formula, symmetry, functional, stiffness matrix element C33 [GPa], stiffness matrix element C44 [GPa], stiffness matrix element C66 [GPa], experiment
LiH, Fm-3m, GGA-PBEsol, 90.4, 48.4, 48.4, "C44 = 42.4 GPa (single crystal, ultrasonic sound velocity)"